Computed values

Crystal & Symmetry & Theory & Remark & Mean atomic volume [Å^3/atom] & observed \\
\hline
In4TeSe2S & P2/m & rev-vdW-DF2 & - & 31 & - \\
Sc$_{2}$Co$_{3}$Ge & P6$_{3}$/mmc & AM05 & - & 13 & - \\
Ta$_{5}$Mo$_{2}$ & C2/m & PET-OMat-S (machine-learned potential) & - & 17 & - \\
BaSr$_{2}$Cu$_{3}$As$_{3}$ & R32 & DFT (PBEsol) & - & 23 & - \\
Mn2CoSn & F-43m & DFT (PBEsol) & doubtful & 13 & - \\
CsKPt2O4 & Amm2 & DFT (r2SCAN) & - & 23 & - \\
Mg$_{2}$GeSiN$_{4}$ & Pmn2$_{1}$ & r2SCAN+D3(BJ)-ATM & - & 11 & - \\
SrBe2P2 & I4/mmm & DFT (PBEsol) & - & 16 & - \\
LiLuPtGe & F$\bar{4}$3m & PET-OMAD-S (machine-learned potential) & - & 16 & - \\
RhPt$_{3}$ & P4/mmm & DFT (r2SCAN) & - & 15 & - \\
LuScV$_{3}$O$_{8}$ & Cm & DFT (r2SCAN) & - & 11 & - \\
Ag$_{3}$Pd$_{2}$Sn & C2 & TM & - & 17 & - \\
ScCuSSe & C2/m & DFT (r2SCAN) & - & 20 & - \\
LaCuS$_{2}$ & P3m1 & hybrid DFT (HSE06) & - & 23 & LaCuS2 (P21/c): volume = 20.86 Å³/atom (diffraction) \\
LiEuO$_{2}$ & Pnma & CHGNet 0.3.0 (machine-learned potential) & - & 14 & - \\
KLi$_{2}$AcBi$_{2}$ & P$\bar{3}$m1 & DFT (PBEsol) & - & 31 & - \\